Simulation summary

## Rb4IrO4 (space group C2/m, No. 12)
r2SCAN results
bulk modulus: 31 GPa

## Sc15Mo8ReO48 (space group Fmm2, No. 42)
r2SCAN results
bulk modulus: 199 GPa

## NiPtSi2 (space group P21/m, No. 11)
r2SCAN results
bulk modulus: 188 GPa

## ZnMn2Te4 (space group Fd-3m, No. 227)
r2SCAN results
bulk modulus: 51 GPa

## BiMg2O2(PO4) (space group Cmcm, No. 63)
r2SCAN results
bulk modulus: 97 GPa

## Mg2MnPd6 (space group P42/mnm, No. 136)
r2SCAN results
bulk modulus: 137 GPa

## SrSiO3 (space group P212121, No. 19)
r2SCAN results
bulk modulus: 64 GPa
lab value: SrSiO3 (Pm-3m): bulk modulus 211 GPa (diamond-anvil cell P-V data)

## ScNi12B6 (space group Cmc21, No. 36)
PBEsol results
bulk modulus: 210 GPa

## Li4Ni3MnFe2W2O16 (space group Cm, No. 8)
r2SCAN+U results
bulk modulus: 130 GPa

## Tm2AlTe (space group Cmcm)
r2SCAN results
bulk modulus: 69 GPa

## La2PdCu5 (space group Cmcm)
r2SCAN results
bulk modulus: 87 GPa

## Ca2Bi2Se5 (space group P-3m1, No. 164)
r2SCAN results
bulk modulus: 27 GPa

## YTa3N6 (space group P21/m, No. 11)
r2SCAN results
bulk modulus: 244 GPa

## CaRuB (space group P4/nmm)
r2SCAN+rVV10 results
bulk modulus: 44 GPa

## Y3CuO6 (space group P-1)
r2SCAN+U results
bulk modulus: 151 GPa

## Li7W5O16 (space group Cm)
r2SCAN results
bulk modulus: 118 GPa

## Sc3SnB (space group Pm-3m, No. 221)
r2SCAN results
bulk modulus: 88 GPa

## Fe6Ga2Al (space group P-3m1, No. 164)
r2SCAN results
bulk modulus: 145 GPa

## NbNiB (space group Cmcm, No. 63)
r2SCAN results
bulk modulus: 255 GPa

## Pt5Zn6 (space group Immm, No. 71)
r2SCAN results
bulk modulus: 163 GPa

## ZrB (space group Cmcm, No. 63)
r2SCAN results
bulk modulus: 174 GPa

## Cu2InGaS4 (space group I-4, No. 82)
r2SCAN results
bulk modulus: 79 GPa

## GdMgNi4 (space group F-43m)
r2SCAN results
bulk modulus: 131 GPa

## FeGa4Al (space group I4/mcm)
r2SCAN results
bulk modulus: 88 GPa

## CaTaPd6 (space group P4/mmm, No. 123)
r2SCAN results
bulk modulus: 149 GPa

## BaSm2Mo4O16 (space group C2/c, No. 15)
r2SCAN results
bulk modulus: 53 GPa

## Sr2BeSi2O7 (space group P-421m, No. 113)
r2SCAN results
bulk modulus: 113 GPa

## La2Zn5In (space group Cmcm, No. 63)
r2SCAN results
bulk modulus: 67 GPa

## YFeW2O8 (space group P-1, No. 2)
r2SCAN+U results
bulk modulus: 152 GPa

## Cd2TeO5 (space group C2/c, No. 15)
r2SCAN results
bulk modulus: 126 GPa

## CaPbTi2O6 (space group Amm2, No. 38)
r2SCAN+U results
bulk modulus: 90 GPa

## Zr27VTe26 (space group P-6m2, No. 187)
PBEsol results
bulk modulus: 104 GPa